Calculated properties

rhombohedral ordered Ta$_{0.5}$Nb$_{0.5}$Si (R-3m, no. 166) by DFT (PBEsol) -> volume 16.6 Å³ per atom
cubic CaRuO3 (Pm-3m) by SevenNet-0 (machine-learned potential) -> volume 12.2 Å³ per atom [measured: CaRuO3 (Pnma): volume = 11.29 Å³/atom (diffraction)]
tetragonal ordered In$_{0.5}$Ga$_{0.5}$N (I-42d, no. 122) by GFN1-xTB (tight binding) -> energy relative to the P-6m2 structure -246.0 meV/atom
monoclinic In$_2$GaAlN$_4$ (Cm, no. 8) by DFT (r2SCAN) (remark: doubtful) -> mean electronic relative permittivity 6.195, long-wavelength refractive index (mean over directions) 2.489
V2RuFe (P4/mmm), -1.6% biaxial strain in the (100) plane by DFT (PBE) -> computed band gap 0.00 eV
tetragonal ordered Sc$_{0.5}$Ga$_{0.5}$N (P4/mmm, no. 123) by DFT (PBEsol) -> bulk modulus 209 GPa
Pb2HfTiO6 (P4mm) by SevenNet-l3i5+D3(BJ) (machine-learned potential) -> volume 13.5 Å³ per atom
rhombohedral ordered GeS$_{0.5}$Se$_{0.5}$ (R-3m, no. 166) by MACE-MPA-0 (machine-learned potential) -> volume 21.4 Å³ per atom